Calculated properties

compound	symmetry	case	lab value	functional	remark	result
α-cadmium sulfate	-	-	-	r2SCAN	-	calculated electronic band gap 3.96 eV
orthorhombic CaLaNi2Si4	Amm2, No. 38	under biaxial strain of +3% in the (100) plane, other dimensions fixed	-	SevenNet-l3i5 (machine-learned potential)	-	lowest optical phonon frequency at Γ (imaginary shown as negative) 64.96 cm⁻¹
trigonal TlGeSbI6	P312, No. 149	-	-	PET-OMat-S (machine-learned potential)	-	lowest optical phonon frequency at Γ (imaginary shown as negative) 17.39 cm⁻¹
rhombohedral Ti2W3	R-3m, No. 166	(0001) in-plane biaxial strain of +2%	-	r2SCAN+rVV10	-	calculated electronic band gap 0.00 eV
trigonal AlB2P3	P3m1, No. 156	P = 8 GPa	-	PBEsol	-	lowest optical phonon frequency at Γ (imaginary shown as negative) 94.21 cm⁻¹
tetragonal TaNiTi2	P4/mmm, No. 123	-	-	PBEsol	-	Debye temperature from elastic constants 264.5 K
TeSe2	C2	at 8 GPa	-	mBEEF	-	calculated electronic band gap 0.00 eV
monoclinic Zr2AlC	C2/m, No. 12	-	-	HSE06	-	average DOS within approximately ±0.4 eV of the Fermi level 0.280 states/eV per atom; highest Γ-point phonon frequency of the simulation cell 604.7 cm⁻¹
tetragonal beryllium oxide	I4/m, No. 87	-	BeO (wurtzite, P63mc): band gap = 10.5 eV (approximate value)	MS1	-	calculated minimum direct band gap 7.247 eV
orthorhombic BaYAgSe3	Cmcm, No. 63	-	-	r2SCAN	-	G_VRH 24.46 GPa; modulus of elasticity (Hill average) 62.67 GPa; Poisson's ratio (Hill) 0.281; longitudinal wave velocity of the polycrystalline aggregate 3.718 km/s; transverse acoustic velocity v_T in polycrystalline form 2.052 km/s
h-TiAl2	-	(100) in-plane biaxial strain of -2%	-	r2SCAN	-	distance from aluminum to the furthest atom in its first coordination sphere 2.843 Å; strain along the (100) plane normal 1.258 %
rhombohedral Ga2Sc2AlN5	R3m, No. 160	P = 6 GPa	-	HSE06	-	calculated electronic band gap 1.83 eV
monoclinic Cs2HOCl	P21/m, No. 11	-	-	MACE-MPA-0 (machine-learned potential)	without LO-TO splitting	highest optical phonon frequency at Γ 3668 cm⁻¹
CrTiAs2	P-3m1	-	-	r2SCAN	-	formation energy from the elements -0.74 eV per atom
palmierite-type Ba3Nb2O8	-	(10-10) in-plane biaxial strain of -2%	-	PBEsol	-	lowest optical phonon frequency at Γ (imaginary shown as negative) -63.30 cm⁻¹; one-third of the trace of the high-frequency dielectric tensor 3.925; polarization-averaged long-wavelength refractive index 1.981
B-V2O5	C2/c	+4.5% biaxial strain in the (010) plane	unstrained V2O5 (Pmmn): highest zone-centre phonon = 992 cm⁻¹ (Raman spectroscopy)	r2SCAN	without LO-TO splitting	highest optical phonon frequency at Γ 955 cm⁻¹
LiSr2BiO	P4/mmm	-	-	r2SCAN	doubtful: the gap is so narrow that the bands may be inverted	electron effective mass m* 0.15 m_0
magnetite (iron(II,III) oxide)	Fd-3m, No. 227	P = 10 GPa	-	PBEsol	-	average DOS within approximately ±0.4 eV of the Fermi level 0.829 states/eV per atom; spin polarisation near the Fermi level -91.68 %
tetragonal silver gallium selenide	P-4m2, No. 115	uniaxial strain ε = +1.6% along [110]	unstrained AgGaSe2 (I-42d): thermal conductivity = 1 W/(m K) (295 K), thermal conductivity = 1.1 W/(m K) (single crystal, in the basal plane), thermal conductivity = 1 W/(m K) (single crystal, along c)	PBEsol	-	lowest optical phonon frequency at Γ (imaginary shown as negative) 39.36 cm⁻¹; directionally averaged lattice thermal conductivity κ_L at 300 K 1.817 W/m-K; phonon thermal conductivity perpendicular to the c-axis at 300 K 2.045 W/m-K; c-axis lattice thermal conductivity at 300 K 1.361 W/m-K; isotropic average of the lattice thermal conductivity tensor at 300 K in the absence of isotopic disorder 1.826 W/m-K
orthorhombic sodium tin bromide	Cmc21, No. 36	(010) in-plane biaxial strain of +1%	-	r2SCAN+rVV10	-	distance from tin to the furthest atom in its first coordination sphere 3.283 Å; strain along the (010) plane normal -0.923 %
tetragonal RhAg2Ga	P4/mmm, No. 123	-	-	PBEsol	-	incompressibility 157 GPa
orthorhombic K2Pt3Se4	Fmmm, No. 69	-	-	r2SCAN	-	electron effective mass m* 0.57 m_0
orthorhombic In2Ga2P3Sb	Amm2, No. 38	-	-	HSE06	-	incompressibility 67 GPa
monoclinic Cd3PBrI2	Pm, No. 6	+1.5% axial strain along [010] at fixed cross-section	-	r2SCAN	-	lowest optical phonon frequency at Γ (imaginary shown as negative) 24.05 cm⁻¹; one-third of the trace of the high-frequency dielectric tensor 4.811; polarization-averaged long-wavelength refractive index 2.193
La6MoS12	R-3	-	-	PBEsol	-	hole effective mass (harmonic mean over directions) 1.232 m_0; G_VRH 23.08 GPa; modulus of elasticity (Hill average) 61.33 GPa; elastic tensor component C11 98.25 GPa; elastic tensor component C12 56.37 GPa
NaGaSTe	P-3m1	-	-	rVV10	without LO-TO splitting	highest optical phonon frequency at Γ 298 cm⁻¹
orthorhombic antimony trifluoride	Ama2, No. 40	-	optical gap = 4.3 eV (UV-vis-NIR absorption edge)	r2SCAN	-	calculated electronic band gap 4.89 eV
GeSn3	Cmme	-	-	HSE06	-	cell volume per atom 33.8 Å^3/atom
MoPd2Ir	Cmcm	-	-	HSEsol	-	calculated electronic band gap 0.00 eV
monoclinic SrTaP2O8	C2/m, No. 12	(001) in-plane biaxial strain of -1%	-	PET-OMAD-S (machine-learned potential)	-	lowest optical phonon frequency at Γ (imaginary shown as negative) 39.01 cm⁻¹
tetragonal IrCu	P4mm, No. 99	-	-	r2SCAN	-	density 16.33 g/cm3; mean nearest-neighbour distance 2.587 Å; lattice constant a 2.694 Å; lattice parameter c 10.75 Å; average distance from the Ir site to its 12 nearest neighbors 2.656 Å
orthorhombic Nb2WCN2	Amm2, No. 38	strained +3% in shear between [010] and [001]	-	HSE12+SOC	-	calculated electronic band gap 0.00 eV